DFT results

| Compound | Symmetry | System | experiment | Theory | Remark | Result |
|---|---|---|---|---|---|---|
| HfZrWMo$_{3}$ | R3m, no. 160 | +1.5% isotropic strain within the (0001) plane | - | optB86b-vdW | - | electronic DOS in a window of about ±0.2 eV centered on the Fermi energy 0.523 states/eV per atom |
| Cu$_{2}$GaAlO$_{4}$ | P-3m1, no. 164 | - | - | DFT (r2SCAN) | doubtful: it includes the strain energy of another functional's geometry | E$_{f}$ -1.92 eV atom⁻¹ |
| ScCu$_{2}$InO$_{4}$ | C2/m, no. 12 | - | - | DFT (PBEsol) | - | lowest zone-center optical phonon frequency (negative if imaginary) 59.94 1/cm |
| Ag2InGaO4 | C2/m | - | - | DFT (r2SCAN) | doubtful | hole effective mass (harmonic mean over directions) 0.812 mₑ |
| K$_{2}$PdO$_{2}$ | Immm, no. 71 | - | - | HSE06@PBE | - | theoretical smallest valence-to-conduction band gap at the same k-point 3.328 eV |
| NiCr$_{2}$Se$_{4}$ | Fd-3m, no. 227 | - | - | DFT (PBEsol) | doubtful | net spin moment 0.63 μ_B/atom |
| Ti$_{3}$Hf$_{2}$C$_{2}$N$_{3}$ | Imm2, no. 44 | biaxially strained by +2% in the (001) plane, cell otherwise fixed | - | DFT (r2SCAN) | - | ⟨d$_{NN}$⟩ 2.195 angstrom; smallest first-neighbour distance of hafnium 2.235 angstrom; maximum distance from Hf to its first-shell neighbors 2.330 angstrom |
| nickel disilicide | Fm-3m, no. 225 | -1.2% isotropic strain within the (001) plane | - | DFT (PBE) | - | lowest zone-center optical phonon frequency (negative if imaginary) 300.6 1/cm |
| δ-tungsten mononitride | - | - | a = 2.89, c = 2.83 Å (diffraction), density 15940 kg/m³ (hexagonal) | DFT (PBE) | - | a 2.871 angstrom; lattice parameter c 2.907 angstrom; theoretical density 15.83 g/cm^3; ⟨d$_{NN}$⟩ 2.205 angstrom; smallest first-neighbour distance of tungsten 2.205 angstrom; maximum distance from W to its first-shell neighbors 2.205 angstrom |
| WS3 | Pm-3m | - | - | SevenNet-0 (machine-learned potential) | - | E$_{f}$ 0.08 eV atom⁻¹ |
| germanium | - | 2D sheet | - | RPBE | - | electronic DOS in a window of about ±0.2 eV centered on the Fermi energy 0.219 states/eV per atom |
| Zr5C2N3 | C2/m | - | - | DFT (r2SCAN) | - | volume 12.5 A^3/atom |
| Ba$_{2}$LaTaO$_{6}$ | R-3, no. 148 | +3% isotropic strain within the (0001) plane | - | PET-OMAD-S (machine-learned potential) | - | strain energy E$_{s}$ 19.24 meV per atom; mean in-plane stress (negative in compression) 6.160 GPa |
| La$_{4}$Rh$_{3}$ | I-43d, no. 220 | - | - | DFT (PBE) | - | electronic DOS in a window of about ±0.4 eV centered on the Fermi energy 0.583 states/eV per atom |
| Hf$_{2}$Zr$_{2}$Ti$_{3}$N$_{7}$ | R3m, no. 160 | +1.5% isotropic strain within the (0001) plane | - | DFT (LDA) | - | a 3.142 angstrom; lattice parameter c 52.11 angstrom; theoretical density 8.735 g/cm^3; ⟨d$_{NN}$⟩ 2.183 angstrom; smallest first-neighbour distance of zirconium 2.241 angstrom; maximum distance from Zr to its first-shell neighbors 2.254 angstrom |
| PtAgIn$_{4}$ | P4/mmm, no. 123 | - | - | DFT (LDA) | doubtful: it includes the strain energy of another functional's geometry | E$_{f}$ -0.08 eV atom⁻¹ |
| rock-salt zinc(II) oxide | - | - | - | PET-OMAD-S (machine-learned potential) | - | E − E(P42/mnm) 79.60 meV per atom |
| HfSiC2 | P3m1 | - | - | PET-OMAD-S (machine-learned potential) | - | bulk modulus B$_{0}$ 169 GPa |
| AuCuMn$_{2}$Sb$_{2}$ | Cm, no. 8 | -0.5% uniaxial strain parallel to [001] | - | DFT (PBE) | - | electronic DOS in a window of about ±0.4 eV centered on the Fermi energy 0.352 states/eV per atom; maximum site-projected spin moment 4.059 Bohr magnetons; strain energy E$_{s}$ 0.099 meV per atom; applied uniaxial stress (σ > 0 for tension) -0.269 GPa |
| MgHgZn2Te4 | P-4m2 | -2.25% uniaxial strain along [100], other dimensions held | - | DFT (PBE) | without LO-TO splitting | highest-frequency Γ mode without LO–TO splitting 278 1/cm |
| zinc-blende indium(III) phosphide | - | - | band gap 1.35 eV (sphalerite, at Γ) | PBE0@PBE | - | theoretical smallest valence-to-conduction band gap at the same k-point 1.899 eV |
| SrTiO3 | Amm2 | at 3 GPa | SrTiO3 (cubic perovskite) at ambient pressure: smallest direct gap 3.75 eV (298 K, Gamma-Gamma) | DFT (r2SCAN) | - | theoretical smallest valence-to-conduction band gap at the same k-point 2.822 eV |
| Zn$_{3}$S$_{2}$Se | I-4m2, no. 119 | - | - | WC | - | theoretical smallest valence-to-conduction band gap at the same k-point 1.683 eV |
| HfZrMo$_{2}$N$_{4}$ | Pmm2, no. 25 | biaxially strained by +2% in the (001) plane, cell otherwise fixed | - | DFT (PBEsol) | - | electronic DOS in a window of about ±0.2 eV centered on the Fermi energy 0.326 states/eV per atom; strain energy E$_{s}$ 18.89 meV per atom; mean in-plane stress (negative in compression) 13.80 GPa |